Computed values

According to DFT-PBEsol, Sr3Mg2Cd2La (I4mm) has an average volume per atom of 32 Å³ per atom.
At the DFT (r2SCAN) level, Cs2TcBr6 (Fm-3m) shows an average volume per atom of 34 Å³ per atom.
At the DFT (r2SCAN) level, SiN (Pnnm) shows an average volume per atom of 12 Å³ per atom.
According to r²SCAN+D3(BJ)+SOC, perovskite SrHfS3 has an average volume per atom of 23 Å³ per atom.
According to DFT-PBEsol, Ta2NbAg6 (R-3m) has an average volume per atom of 17 Å³ per atom.
In experiments on Pd2Ga (Pnma), the volume is 14.43 Å³/atom (295 K, diffraction). At the r²SCAN+D3(BJ) level, Pd2Ga (P-1) shows an average volume per atom of 14 Å³ per atom.
According to DFT (r2SCAN), TlCuTiTe3 (P21/m) has an average volume per atom of 28 Å³ per atom.
According to DFT-PBEsol, Cu2AsSe2S (Cmc21) has an average volume per atom of 21 Å³ per atom.
At the MACE-MPA-0 (machine-learned potential) level, orthorhombic perovskite ScVO3 shows an average volume per atom of 11 Å³ per atom.
At the hybrid DFT (HSE06) level, MgBeCd2Te4 (Cm) shows an average volume per atom of 31 Å³ per atom.
According to DFT-PBEsol, B5N4P (I-4m2) has an average volume per atom of 7 Å³ per atom.
According to r²SCAN+D3(BJ), RbLiSnCl6 (P312) has an average volume per atom of 29 Å³ per atom.